DFT results

At the LAK level, C15 LaRh2 shows a lattice parameter a of 7.809 angstrom. Experimentally, LaRh2 (Fd-3m) has a = 7.64 Å (experimental value quoted from earlier work).
According to vdW-DF3-opt2, yttrium trichloride [C2/m, #12] has a lattice parameter a of 6.850 angstrom, a unit-cell parameter b of 11.747 angstrom, a lattice constant c of 6.302 angstrom and an angle between the a and c axes of 111.22 degrees. Measurements on it find a = 6.92, b = 11.94, c = 6.44 Å (diffraction, on the paper's own axes).
At the PBE level, CePt [Cmcm, #63] shows a lattice parameter a of 3.860 angstrom, a unit-cell parameter b of 11.133 angstrom and a lattice constant c of 4.412 angstrom. When it is measured, a = 3.884, b = 10.845, c = 4.516 Å (diffraction, on the paper's own axes).
According to PBE, BeTe [F-43m] has a lattice parameter a of 5.675 angstrom. In experiments on BeTe (F-43m), a = 5.61 Å (sphalerite).
At the r2SCAN level, Cs2CuCl4 [Pnma] shows a lattice parameter a of 9.832 angstrom, a unit-cell parameter b of 7.632 angstrom and a lattice constant c of 12.358 angstrom. As measured, Cs2CuCl4 (Pnma) has a = 9.753, b = 7.609, c = 12.394 Å (powder XRD, on the paper's own axes).
According to r2SCAN, Pb4FeSb6S14 [P21/c, #14] has a lattice parameter a of 4.095 angstrom, a unit-cell parameter b of 19.409 angstrom, a lattice constant c of 15.750 angstrom and an angle between the a and c axes of 92.14 degrees.
At the r2SCAN+D4 level, Ca4Al6WO16 [I-43m, #217] shows a lattice parameter a of 9.336 angstrom. Measurements on Ca4Al6WO16 (I-43m) find a = 9.29 Å (diffraction).
According to HSEsol, antifluorite disodium selenide has a lattice parameter a of 6.750 angstrom. As measured, it has a = 6.823 Å (antifluorite).